{"compound": "cristobalite-type BAsO₄", "method": "r2SCAN+rVV10", "incompressibility [GPa]": 60, "experimental value": "bulk modulus = 49 GPa (powder, high-pressure X-ray diffraction)"}
{"compound": "RhTe", "space_group": "#14", "method": "r2SCAN+rVV10", "incompressibility [GPa]": 118}
{"compound": "Cs₃TiS₃", "space_group": "#64", "method": "DFT (r2SCAN)", "incompressibility [GPa]": 18}
{"compound": "Ta₄HgSe", "space_group": "#51", "method": "r2SCAN+rVV10", "incompressibility [GPa]": 131}
{"compound": "Pd₅AuSn₂", "space_group": "#123", "method": "DFT (r2SCAN)", "incompressibility [GPa]": 161}
{"compound": "SnS", "space_group": "#40", "method": "r2SCAN+rVV10", "incompressibility [GPa]": 25, "experimental value": "SnS (gamma): bulk modulus = 86 GPa"}
{"compound": "Fe4Ir3Al", "space_group": "Pmmm", "method": "DFT (r2SCAN)", "incompressibility [GPa]": 235}
{"compound": "Ruddlesden–Popper Sr₂FeO₃F", "method": "r2SCAN+U", "incompressibility [GPa]": 109}
{"compound": "InSn₂Sb", "space_group": "#122", "method": "r2SCAN+rVV10", "incompressibility [GPa]": 42}
{"compound": "PtSO₄", "space_group": "#49", "method": "DFT (r2SCAN)", "incompressibility [GPa]": 46}
{"compound": "HgCd3TeSe3", "space_group": "R3m", "method": "r2SCAN+rVV10", "incompressibility [GPa]": 50}
{"compound": "HfB₄O₈", "space_group": "#15", "method": "DFT (r2SCAN)", "incompressibility [GPa]": 176}
{"compound": "MgZn₅BeAl₁₀GeO₂₄", "space_group": "#8", "method": "DFT (r2SCAN)", "incompressibility [GPa]": 208}
{"compound": "HfTi3", "space_group": "P63/mmc", "method": "DFT (r2SCAN)", "incompressibility [GPa]": 114}
{"compound": "LaIrGa", "space_group": "Pnma", "method": "DFT (r2SCAN)", "incompressibility [GPa]": 111}
{"compound": "Sc₂Mg₂Zr₄Nb₂Al₉", "space_group": "#187", "method": "DFT (r2SCAN)", "incompressibility [GPa]": 107}